First-principles data

Fe₄ScSi₂ (space group Pnnm), ISPIN = 1 by r2SCAN → formation energy -0.13 eV/atom
ordered ScGa₀.₅Al₀.₅ (space group Fm3̄m) by r2SCAN → formation energy -0.53 eV/atom
Sc₂Co₂Se₅ (space group P3m1) by r2SCAN+rVV10 → formation energy -1.15 eV/atom
Mn2SiO4 (space group Pnma) by r2SCAN → formation energy -2.42 eV/atom; vs experiment: formation enthalpy -1730.5 kJ/mol (298 K)
ScCaCF (space group R3̄m) by r2SCAN → formation energy -1.79 eV/atom
Co2Cu3 (space group R-3m) by r2SCAN → formation energy 0.06 eV/atom
RuGa₂OS₂ (space group I4/mmm) by r2SCAN+rVV10 → formation energy -0.75 eV/atom
Pt₃MoP₅ (space group Pca2₁) by r2SCAN+rVV10 → formation energy -0.60 eV/atom
Cu₂Sb (space group R3m), ISPIN = 1 by r2SCAN+rVV10 → formation energy 0.04 eV/atom; vs experiment: Cu2Sb (P4/nmm): formation enthalpy -12 kJ/mol (thermochemical compilation)
HgGa2SnAs4 (space group I-4) by r2SCAN+rVV10 → formation energy -0.22 eV/atom
Fe₁₀Zn₆S₂₁ (space group P1) by r2SCAN → formation energy -0.63 eV/atom
SnFe₂Sc (space group I4/mmm) by r2SCAN → formation energy -0.04 eV/atom
Sn₃Ga₂Sr (space group C2/m) by r2SCAN → formation energy -0.28 eV/atom
GeIr₂O₆ (space group Pbcn) by r2SCAN → formation energy -1.12 eV/atom
Ni₂ScSiB₂ (space group Cmmm) by r2SCAN → formation energy -0.44 eV/atom
PaTh₃La₃O₁₃ (space group R3̄) by r2SCAN → formation energy -3.99 eV/atom
Nb₂Sr₃As₄ (space group R3̄m) by r2SCAN → formation energy -0.81 eV/atom
YZrSiO₈P (space group I4̄m2) by r2SCAN → formation energy -3.33 eV/atom
W₂Fe₂O₉ (space group R3̄c) by r2SCAN+U → formation energy -1.95 eV/atom
ZrRhTe₄ (space group P2/c) by r2SCAN+rVV10 → formation energy -0.68 eV/atom
TiPb₂O₃ (space group P3̄) by r2SCAN+U+rVV10 → formation energy -2.02 eV/atom
AgSbO₃ (space group P1̄) by r2SCAN → formation energy -1.13 eV/atom
La₂NaSb₃O₁₁ (space group Pn3̄) by r2SCAN → formation energy -2.29 eV/atom
RuZrO₄ (space group Cmmm) by r2SCAN → formation energy -2.35 eV/atom
CuGe₃ (space group P3̄m1) by r2SCAN → formation energy 0.03 eV/atom
Mn3Co2Ge5 (space group Pmmm) by r2SCAN → formation energy 0.06 eV/atom
Mo₄Hf₄N₃ (space group P4/mmm) by r2SCAN → formation energy -1.09 eV/atom
Cu₅BO₃Se (space group C2/m) by r2SCAN+rVV10 → formation energy -0.80 eV/atom
Cu₃NiCo₂As₃ (space group P2₁/m) by r2SCAN+rVV10 → formation energy -0.11 eV/atom
CoTcSi₂ (space group Ibam), ISPIN = 1 by r2SCAN → formation energy -0.36 eV/atom
Ca2SnSiTe6 (space group C2/m) by r2SCAN → formation energy -0.81 eV/atom
TaO₅N (space group P1̄) by r2SCAN+rVV10 → formation energy -1.65 eV/atom